First-principles data

- AgRb2Sb (No. 63): PBEsol me* 0.44 m_e
- Al4As7In4N (No. 160): r²SCAN calculated energy gap 0.00 eV
- AsBa4Sb (No. 123): PBEsol bulk elastic modulus 27 GPa
- BaAuSn (P63/mmc), +0.75% biaxial strain in the (11-20) plane: HSE06 calculated energy gap 0.00 eV
- Pb4ZnCuO6 (C2/m): HSE06 calculated energy gap 0.87 eV
- BeOsPb (No. 107): PBEsol bulk elastic modulus 135 GPa
- Bi2In4PSb (No. 82), (001) in-plane biaxial strain of +3%: MACE-MPA-0 (machine-learned potential) (remark: without LO-TO splitting) top zone-centre optical mode 262 cm⁻¹
- BaN2Si (No. 122): WC lowest ω_opt(Γ) (< 0 if imaginary) 92.20 cm⁻¹
- AlNiZr2 (No. 25): optB86b-vdW E_form -0.33 eV per atom
- bismuth selenide (No. 167): LC-ωPBE calculated energy gap 4.98 eV [experiment: Bi2Se3 (R-3m): band gap 0.3 eV (298 K)]
- As2CaS4 (No. 166): PBEsol+D3 V/N 20.4 Å³/atom
- BeSe3Zn2 (No. 44): r²SCAN (remark: without LO-TO splitting) top zone-centre optical mode 484 cm⁻¹ [experiment: BeSe3Zn2 (alloy, F-43m): highest zone-centre phonon 466 cm⁻¹ (Raman backscattering)]
- Cr2Ge2STe3 (No. 160): PBEsol total magnetic moment per atom 1.00 μB/atom
- Y2Cu2Sn (Cmmm): PBEsol intrinsic resistivity at 300 K 38.2 μΩ cm
- Ba2BeN2 (No. 139), under uniaxial strain of -1.5% in the [100] direction: r²SCAN V/N 20.3 Å³/atom
- Al2CaTe4 (No. 125), (001) in-plane biaxial strain of -1%: PBEsol (remark: doubtful) ε(0) 13.8
- LaTiSiGe2 (I-4m2): LDA electronic density of states near the Fermi level (within about 0.2 eV) 0.744 states/eV per atom
- YCuGe (P63mc): r²SCAN (remark: doubtful) bulk elastic modulus 96 GPa
- Al2BOs2Y (No. 123): optB88-vdW electronic density of states near the Fermi level (within about 0.2 eV) 0.380 states/eV per atom
- CoPbSn (No. 46): PBEsol polycrystalline transverse sound velocity 2.050 km/s, Debye temperature from elastic wave velocities 255.6 K
- wurtzite aluminum antimonide: r²SCAN V/N 29.5 Å³/atom [experiment: AlSb (F-43m): volume 28.86 Å³/atom (diffraction)]
- AgCuMgSe4Si (No. 82): r2SCAN+SOC directionally averaged hole effective mass (harmonic mean) 0.401 m_e
- magnesium pyrovanadate (No. 12): r²SCAN V/N 12.0 Å³/atom [experiment: Mg2V2O7 (P-1): volume 12.13 Å³/atom (diffraction)]
- CrNNb (No. 129): OFR2 electronic density of states near the Fermi level (within about 0.2 eV) 0.379 states/eV per atom